Simulation summary

Calculations on InCu2ScO4 (No. 12) ((001) biaxial strain, ε = -1.5%) with MACE-MPA-0 (machine-learned potential) yield a strain-induced change in total energy of 4.136 meV atom⁻¹ and an average in-plane normal stress (+ tensile, − compressive) of -3.199 GPa.
With PBEsol, we obtain for willemite-II silicon nitride a heat of formation of -1.17 eV atom⁻¹. As measured, Si3N4 (P63) has a formation enthalpy of -828 kJ/mol (powder, 298.15 K, fluorine combustion calorimetry).
Calculations on trigonal tellurium (uniaxial ε_[11-20] = +1.6%, ε⊥ = 0) with WC yield a computed band-gap energy of 0.00 eV. In experiments on unstrained Te (hexagonal, P3121), the band gap is 0.33 eV.
With PET-OMat-S (machine-learned potential), we obtain for an atomically thin sheet of TiSTe (-0.75% in-plane uniaxial strain perpendicular to the shortest lattice vector) a strain-induced change in total energy of 0.342 meV atom⁻¹ and an in-plane uniaxial stress (+ tensile, − compressive) of -0.406 N/m.
Calculations on hcp Cu (P63/mmc) (started as hcp) with PBEsol yield a density of electronic states g(E) within roughly 0.2 eV on either side of the Fermi level of 0.340 states/eV per atom and an average Fermi velocity of 9.401 10⁵ m/s.
With PBE+D3(BJ), we obtain for ordered CaCl1.5Br0.5 (No. 156) (remark: without LO-TO splitting) a top zone-centre optical mode of 281 cm^-1.
With PBE+D3(BJ)-ATM+SOC, we obtain for HfTiSi2 (Pmn21) a density of electronic states g(E) within roughly 0.2 eV on either side of the Fermi level of 0.278 states/eV per atom.
Calculations on TiMoH (Cm) with PBEsol yield a cell length a of 4.741 angstrom, a unit-cell parameter b of 3.087 angstrom, a cell parameter along the c axis of 4.563 angstrom, a calculated density of 7.254 g/cc, a mean distance to the closest neighbouring atom of 1.855 angstrom and a conventional unit-cell parameter β of 96.89 degrees.
With LDA (VWN), we obtain for CdZn3O4 (P3m1) (+3% uniaxial strain along [0001]) (remark: doubtful: the gap is so narrow that the bands may be crossed or inverted) a computed direct band gap of 0.089 eV. Measurements on CdZn3O4 (alloy, P63mc) find a band gap of 2.46 eV (film, near-band-edge luminescence).
With rigid-ion Morse (force field), we obtain for ordered Ge0.5Si0.5O2 (No. 18) a cell volume per atom of 8.9 Å³/atom.
Calculations on B2 CdNd (+2% biaxial strain in (110), no Poisson relaxation) with PBEsol yield a net magnetic moment μ of 1.90 μB/atom.
With SevenNet-l3i5 (machine-learned potential), we obtain for Ca2BiTaO6 (P21/c) a bulk modulus K of 106 GPa.